Simulation summary

Within DFT (PBEsol), AuCuAl₂ (No. 11) is found to have a volume per atom of 15.4 Å³/atom.

Within DFT (r2SCAN), Bi₇Si (No. 221) is found to have a volume per atom of 32.5 Å³/atom.

Within DFT (LDA), coloradoite (HgTe) is found to have a volume per atom of 33.2 Å³/atom. Experiment gives it a volume of 33.85 Å³/atom (diffraction).

Within PET-MAD-S 1.6 (machine-learned potential), face-centered cubic Ag is found to have a volume per atom of 17.5 Å³/atom. Experimentally, Ag (Fm-3m) has a volume of 17.05 Å³/atom (293 K, diffraction).

Within SevenNet-l3i5 (machine-learned potential), InGa₃Sb₄ (No. 215) is found to have a volume per atom of 31.3 Å³/atom.

Within PET-OMAD-S (machine-learned potential), TiNbGe₄ (No. 22) is found to have a volume per atom of 15.7 Å³/atom.

YTaBr8 (P2) was studied in SevenNet-l3i5+D3(BJ) (machine-learned potential), where its volume per atom equals 32.5 Å³/atom.

Within DFT (PBE), HfZr₂CN₂ (No. 71) is found to have a volume per atom of 12.3 Å³/atom.